GeBi3InSe7 in P3m1 / LDA / calculated energy gap: 0.51 eV
MoMn in Cmmm, uniaxial strain ∥ [100]: -1% / PBEsol / lattice constant a: 3.039 Å / lattice parameter b: 4.244 Å / c: 4.086 Å / D_calc: 9.506 g/cm³ / average nearest-neighbor distance: 2.546 Å / d_min(Mn–first shell): 2.546 Å
Ga3AlAs4 in Cm / PBE / direction-averaged hole mass mh (harmonic mean): 0.126 m_e
Bi7AsSe4 in P3m1, +4.5% shear strain between [1-100] and [0001] / PBE+D4 / D(E) averaged from about 0.4 eV below to about 0.4 eV above EF: 0.374 states/eV per atom
Ge3Sn in P63mc / PET-OMat-S (machine-learned potential) / minimum optical phonon frequency ω_min at the Γ point (imaginary modes negative): 35.42 cm⁻¹
Ta2MoCo9 in R-3m / EAM (force field) / incompressibility: 199 GPa
LuScTa2O8 in P2, -2.25% biaxial strain in the (001) plane / PBEsol / lattice constant a: 4.779 Å / lattice parameter b: 5.550 Å / c: 5.236 Å / D_calc: 8.500 g/cm³ / average nearest-neighbor distance: 1.954 Å / d_min(Sc–first shell): 2.087 Å
Zr2Ru2AsP in P-6 / PBE (remark: doubtful: it includes the strain energy of another functional's geometry) / enthalpy of formation: -0.93 eV per atom
Fe6CoNi in P4/mmm / PBE / magnetic moment per atom: 2.23 Bohr magnetons per atom
Sn3S2Se in P-3m1, on the lattice of Pb3S2Se / r2SCAN (remark: without LO-TO splitting) / highest phonon wavenumber at q = 0 (without LO–TO splitting): 206 cm⁻¹
FeZn13 in C2/m, +2% biaxial strain parallel to (001) / PBE / lattice constant a: 10.94 Å / lattice parameter b: 7.769 Å / c: 5.023 Å / D_calc: 7.186 g/cm³ / average nearest-neighbor distance: 2.576 Å / d_min(Zn–first shell): 2.512 Å; vs expt.: FeZn13 (C2/m): a = 13.424, b = 7.608, c = 5.061 Å (on the paper's own axes); unstrained FeZn13 (monoclinic, C2/m): density = 7.18 g/cm³
SrZrO3 (strontium zirconium oxide) in Amm2 / MACE-MPA-0 (machine-learned potential) / volume: 14.9 Å3/atom; vs expt.: SrZrO3 (Pnma): volume = 13.79 Å³/atom (diffraction)
Ta7NbC8 in C2/m, -1% biaxial strain parallel to (001) / PBE / D(E) averaged from about 0.4 eV below to about 0.4 eV above EF: 0.318 states/eV per atom / E_strain: 4.647 meV per atom / ⟨σ∥⟩ (tension positive): -6.631 GPa
Hf2ZrC3 in Cmcm / rev-vdW-DF2 (remark: doubtful: it includes the strain energy of another functional's geometry) / enthalpy of formation: -1.10 eV per atom
SnO2 (stannic oxide) in P42/nmc, in the ZrO2 lattice / PBEsol / incompressibility: 217 GPa; vs expt.: unstrained SnO2 (P42/mnm): bulk modulus = 205 GPa
SnGeSiS6 in Cc / PBE / electron band mass: 0.57 m_e